Simulation summary

r2SCAN0 gives monoclinic Si (space group No. 11) (at 6 GPa) a theoretical E_gap of 1.52 eV. Measurements on Si (α) at ambient pressure find a band gap of 1.1 eV.

BEEF-vdW predicts that orthorhombic PdSn2 (space group No. 58) has an elastic Debye temperature θD of 185.8 K. When PdSn2 (tetragonal, I41/acd) is measured, the Debye temperature is 172.2 K (calorimetric, low-temperature heat capacity).

rVV10 predicts that monoclinic Bi2Te5 (space group No. 12) has a lowest Γ-point phonon frequency excluding acoustic modes (imaginary reported as negative) of 20.99 1/cm.

PET-OMat-S (machine-learned potential) gives hexagonal Co5W (space group No. 189) (on the lattice of CuCo5) (remark: without LO-TO splitting) a maximum zone-center phonon frequency (no LO-TO splitting) of 295 1/cm.

BEEF-vdW predicts that orthorhombic Al6AsP5 (space group No. 21) (+0.8% uniaxial strain along [010]) has an E_strain of 0.364 meV atom⁻¹ and a uniaxial stress (tension positive) of 0.699 GPa.

hybrid DFT (HSE06) predicts that SrNiSnN (space group P4/nmm) (remark: doubtful) has an average DOS within approximately ±0.2 eV of the Fermi level of 0.198 states/eV per atom.

DFT (r2SCAN) gives Au2ZnSnTe4 (space group I-42m) an average DOS within approximately ±0.2 eV of the Fermi level of 0.120 states/eV per atom.

DFT-PBEsol gives hexagonal LiLuZn (space group No. 189) a formation energy per atom of -0.14 eV atom⁻¹.

LAK predicts that tetragonal CuInPd2 (space group No. 139) has a theoretical E_gap of 0.00 eV.

hybrid DFT (HSE06) gives BaGa5 (space group P6/mmm) a formation energy per atom of -0.30 eV atom⁻¹.

DFT-PBEsol gives monoclinic CdIn2Se2Te2 (space group No. 5) an electron band mass of 0.09 mₑ.

PBE0@PBE gives rhombohedral KLaO2 (space group No. 166) (at 5 GPa) a theoretical lowest direct band-gap energy E_dir of 6.031 eV.

CHGNet 0.3.0+D3(BJ) (machine-learned potential) gives rhombohedral ordered Mg0.4Hg0.2Zn0.4O (space group No. 160) (at 12 GPa) (remark: without LO-TO splitting) a maximum zone-center phonon frequency (no LO-TO splitting) of 640 1/cm.

hybrid DFT (HSE06) gives orthorhombic ordered Hg0.5Zn0.5S (space group No. 33) a volume of 22.7 Å³ per atom.

r2SCAN+D3(BJ) predicts that orthorhombic S2Si (space group No. 72) has a volume of 24.3 Å³ per atom. As measured, S2Si (Ibam) has a volume of 24.96 Å³/atom (diffraction).

rVV10 predicts that monoclinic ordered Sn0.25Ge0.75Se0.25Te0.75 (space group No. 6) (-1% biaxial strain in the (001) plane) has a lowest Γ-point phonon frequency excluding acoustic modes (imaginary reported as negative) of 17.02 1/cm.